Simulation summary

GeSi$_{2}$N$_{4}$ (space group Cc, #9), (001) biaxial strain, ε = -2% by DFT (PBE) (remark: doubtful) -> directional harmonic mean hole mass ⟨1/m$_{h}$*⟩⁻¹ 1.329 m_e
PZT 50/50 (space group Pmm2, #25), (001) biaxial strain, ε = -0.75% by SevenNet-0 (machine-learned potential) -> mean atomic volume 14.5 Å^3/atom
Ba$_{2}$HfPbO$_{6}$ (space group P4/mmm, #123), under 2.5 GPa pressure by DFT (PBEsol) -> calculated band gap E$_{g}$ 0.56 eV
Sc$_{2}$InN$_{3}$ (space group P$\bar{3}$m1, #164) by r2SCAN+D3(BJ) -> lowest ω$_{opt}$(Γ) (< 0 if imaginary) 127.2 cm-1, mean clamped-ion dielectric constant 8.342
SnGeSi$_{14}$ (space group P$\bar{4}$2m, #111) by GFN1-xTB (tight binding) -> Voigt–Reuss–Hill shear modulus 41.79 GPa, E$_{Hill}$ 107.3 GPa, stiffness matrix element C11 123.8 GPa, stiffness matrix element C12 61.34 GPa, stiffness matrix element C13 62.27 GPa, stiffness matrix element C33 124.0 GPa
VGeSi (space group Fdd2, #43), uniaxial [100] strain of -0.75% by DFT (PBEsol) -> calculated band gap E$_{g}$ 0.00 eV
PbHgSeTe (space group R3m, #160) by DFT (r2SCAN) (remark: doubtful: this method may have relaxed the cell to another structure than the given one; without LO-TO splitting) -> ω$_{max}$(Γ) 131 cm-1
Ti$_{2}$GeSi$_{3}$ (space group P2/c, #13), (001) biaxial strain, ε = +2% by PET-OMat-S (machine-learned potential) -> ΔE vs. the undeformed cell 9.011 meV/atom, average in-plane stress (σ$_{xx}$ + σ$_{yy}$)/2 (tensile > 0) 4.735 GPa
Cs$_{3}$ClBr$_{2}$ (space group P$\bar{6}$m2, #187) by DFT (PBE) -> formation energy from the elements -1.90 eV atom⁻¹
rock-salt PbSe (space group Fm-3m) by PET-MAD-S 1.6 (machine-learned potential) -> mean atomic volume 29.6 Å^3/atom; vs observed: volume = 28.67 Å³/atom (298 K, diffraction)
nickel by WC -> net spin moment 0.64 μB/atom; vs observed: saturation moment per atom = 0.6 μB (bulk)
NiCo$_{3}$Si$_{8}$ (space group R$\bar{3}$m, #166), under 7.5 GPa pressure by DFT (PBE) -> mean atomic volume 12.4 Å^3/atom
4H-zinc sulfide by DFT (r2SCAN) -> calculated minimum direct band gap 2.604 eV; vs observed: band gap = 3.85 eV (4H)
Se (space group P3121) by hybrid DFT (HSE06) -> calculated band gap E$_{g}$ 1.06 eV; vs observed: band gap = 1.84 eV (gray, helical chains)
BaSr$_{2}$Sn$_{3}$O$_{6}$ (space group C2, #5), (001) biaxial strain, ε = -1.2% by SCAN -> calculated band gap E$_{g}$ 0.39 eV
In$_{3}$GaSe$_{4}$ (space group P3m1, #156), (0001) biaxial strain, ε = -2% by HSE06@PBE -> calculated band gap E$_{g}$ 1.36 eV
PbSn$_{2}$C$_{3}$ (space group P3m1, #156), -3% axial strain along [0001] at fixed cross-section by GW (G₀W₀@PBE) -> calculated minimum direct band gap 0.428 eV
B$_{2}$NP (space group P$\bar{6}$m2, #187) by rev-vdW-DF2 (remark: without LO-TO splitting) -> ω$_{max}$(Γ) 1339 cm-1
Pb3HgSe4 (space group R-3m) by PET-MAD-S 1.6 (machine-learned potential) -> formation energy from the elements -0.54 eV atom⁻¹
Al$_{2}$NiCu (space group Fm$\bar{3}$m, #225) by MACE-MPA-0 (machine-learned potential) -> Voigt–Reuss–Hill shear modulus 51.07 GPa, E$_{Hill}$ 137.4 GPa, VRH Poisson's ratio 0.346
NiSb$_{3}$ (space group Im$\bar{3}$, #204) by PET-OMat-S (machine-learned potential) -> formation energy from the elements -0.14 eV atom⁻¹
rock salt lanthanum arsenide (space group Fm$\bar{3}$m, #225), under 4 GPa pressure by DFT (PBE) (remark: without LO-TO splitting) -> ω$_{max}$(Γ) 137 cm-1
2H-gallium antimonide by PET-OMat-S+D3(BJ) (machine-learned potential) -> mean atomic volume 28.8 Å^3/atom
KCu$_{4}$Se$_{3}$ (space group P4/mmm, #123) by DFT (PBE) -> mean density of states in a window of roughly ±0.2 eV centred on E$_{F}$ 0.408 states/eV per atom
Hf6ZrC7 (space group R-3m) by SevenNet-0 (machine-learned potential) -> mean atomic volume 12.7 Å^3/atom
Li$_{2}$CoGeO$_{4}$ (space group P2/m, #10), uniaxial [010] strain of +2% by DFT (PBE) -> calculated band gap E$_{g}$ 0.16 eV
InGaPAs (space group P$\bar{4}$m2, #115), +1.5% (001) biaxial strain, out-of-plane dimension fixed by PBE0@PBE -> calculated minimum direct band gap 1.641 eV
WMoSe$_{4}$ (space group P$\bar{6}$m2, #187), uniaxial [0001] strain of -2.25% by PBE+D3(BJ) (remark: without LO-TO splitting) -> ω$_{max}$(Γ) 350 cm-1
Sn$_{3}$SSe$_{2}$ (space group P$\bar{3}$m1, #164), cell parameters taken from Pb$_{3}$SSe$_{2}$ by DFT (PBEsol) -> average nearest-neighbor distance 2.983 angstrom, Sn-site bond distance averaged over the first neighbor shell 3.327 angstrom
CuAu-ordered Ga$_{2}$PAs (space group P$\bar{4}$m2, #115) by revPBE -> mean atomic volume 23.0 Å^3/atom
CdMnSeTe (space group Cm, #8), uniaxial [100] strain of +0.75% by DFT (r2SCAN) -> net spin moment 0.00 μB/atom
copper aluminum oxide (space group R3m, #160) by DFT (PBEsol) -> density 4.625 g cm⁻³, average nearest-neighbor distance 1.822 angstrom, lattice parameter along the a axis 3.117 angstrom, lattice parameter c 15.69 angstrom, mean Al-site bond distance (CN = 4) 1.828 angstrom; vs observed: CuAlO2 (rhombohedral, R-3m): density = 5.104 g/cm³ (X-ray)